Calculated properties

optB88-vdW run on trigonal HfZr3In2 (space group P-3m1) finished: V/N = 22.3 Å3/atom
MACE-MPA-0 (machine-learned potential) run on tetragonal Co2AuSi2 (space group P4/mbm) finished: V/N = 12.4 Å3/atom
rSCAN run on cubic MgK2ZnF6 (space group Fm-3m) finished: V/N = 12.8 Å3/atom
DFT (LDA) run on tetragonal Y2NBi (space group P4/nmm) finished: V/N = 22.0 Å3/atom
DFT-r2SCAN run on Ta3Ru (space group Cmcm) finished: V/N = 16.7 Å3/atom
MS1 run on thortveitite-type Sc2Ge2O7 (space group C2/m), +1.5% biaxial strain in the (100) plane finished: V/N = 12.9 Å3/atom
r2SCAN+D3(BJ) run on orthorhombic In4AlP4As (space group Imm2), biaxially strained by +3% in the (010) plane finished: V/N = 25.8 Å3/atom
MACE-MPA-0 (machine-learned potential) run on rhombohedral MgCdS2 (space group R3m) finished: V/N = 24.7 Å3/atom
DFT-HSE06 run on tetragonal CaSc2Ni3 (space group P4/mmm) finished: V/N = 17.2 Å3/atom
DFT-HSE06 run on wurtzite InAs (space group P63mc), +2% uniaxial strain along [11-20] finished: V/N = 28.7 Å3/atom [experiment: unstrained InAs (F-43m): volume 27.79 Å³/atom (diffraction)]
DFT-HSE06 run on tetragonal CaZn2Al2 (space group P4/nmm) finished: V/N = 19.7 Å3/atom
DFT-PBEsol run on La2CuZnAl6 (space group P4mm) finished: V/N = 19.5 Å3/atom
DFT-r2SCAN run on tetragonal Rb2TeBr5Cl (space group I4) finished: V/N = 35.0 Å3/atom
DFT-r2SCAN run on monoclinic Ga3AlSbP3 (space group Pm) finished: V/N = 22.3 Å3/atom
DFT-HSE06 run on trigonal Ti6O (space group P-31m) finished: V/N = 15.0 Å3/atom [experiment: volume 15.43 Å³/atom (diffraction)]
DFT-HSE06 run on rhombohedral CsRbSn2Br6 (space group R32) finished: V/N = 39.2 Å3/atom
r2SCAN+SOC run on D022 TaPd3, +2.4% strain applied along the [100] axis finished: V/N = 15.3 Å3/atom [experiment: unstrained TaPd3 (I4/mmm): volume 15.01 Å³/atom (diffraction)]
PET-OMAD-S (machine-learned potential) run on Si5C (space group I-4m2) finished: V/N = 16.3 Å3/atom
DFT-r2SCAN run on HgZnS2 (space group Pmn21) finished: V/N = 22.5 Å3/atom
DFT-HSE06 run on monoclinic ZnCdSn3O8 (space group Cm) finished: V/N = 13.0 Å3/atom
DFT-PBEsol run on Mo4Ir3Pt (space group Fmm2) finished: V/N = 14.6 Å3/atom
MACE-MPA-0 (machine-learned potential) run on rhombohedral Na2LaO6I (space group R-3) finished: V/N = 14.2 Å3/atom
Stillinger-Weber (force field) run on trigonal Zn8Se5Te3 (space group P3m1) finished: V/N = 24.9 Å3/atom
DFT-r2SCAN run on CsCaLaI6 (space group P312) finished: V/N = 54.3 Å3/atom